Computed values

According to GGA-PBEsol, C15 TaV2 (Fd-3m) (+1.6% uniaxial strain along [111]) has an a of 7.059 Å, a density of 10.69 g/cm³, an average nearest-neighbor distance of 2.626 Å, a minimum distance from Ta to its nearest neighbors of 2.907 Å, a maximum first-shell Ta–neighbour separation r_max of 3.100 Å and an average lateral strain of -0.655 %. In the lab, unstrained TaV2 (Fd-3m) shows a = 7.16 Å (diffraction).
According to PET-MAD-S 1.6 (machine-learned potential), SnMoSe4 (P2/m) (remark: doubtful: it includes the strain energy of another functional's geometry) has a formation energy per atom of -0.39 eV per atom.